First-principles data

Crystal, Symmetry, System, Functional, Remark, Result, experiment
TiNbCo4, F-43m, -, RPBE, -, density of states within about 0.4 eV of the Fermi energy 1.440 states/eV per atom; spin polarization near the Fermi level -11.18 %; largest on-site spin moment 0.401 μ_B, -
Mo2As2O, R-3m, "(0001) face, 18.9 Å thick film", PBE, -, electron work function 4.52 eV, -
AlAs, Pa-3, -, PBE, -, calculated widest band gap in the vicinity of the Fermi level 0.373 eV; calculated energy gap between occupied and unoccupied states 0.373 eV, AlAs (F-43m): band gap = 2.23 eV (4 K)
Ta2Si, I4/mcm, "Hf_Ta defect, 6.25% Hf-doped", PBEsol, -, a 6.158 Å; unit-cell edge length c 5.060 Å; average nearest-neighbor distance at the 15-coordinate dopant site 3.025 Å; ΔV/V (per-atom volumes) 0.778 %, -
HgCd2SeTe2, I-4m2, "(1 0 0) face, 4.6 Å thick film", revPBE+D3, doubtful: it includes the strain energy of another functional's geometry, surface energy σ 0.28 J/m², -
BiAsN2F2, C2/c, -, PBE+D3(BJ), -, mean atomic volume 15.6 A^3/atom, -
ordered SnS1.5Te0.5, P3m1, "Te_Sn× defect (next to 3 S and 3 Te), 24-site supercell", LAK, doubtful, density of states within about 0.4 eV of the Fermi energy 0.151 states/eV per atom, -
LiSi2N3, Cmc2_1, "(1 1 0) face, 13.7 Å thick film", LDA, -, calculated direct band gap 3.738 eV, -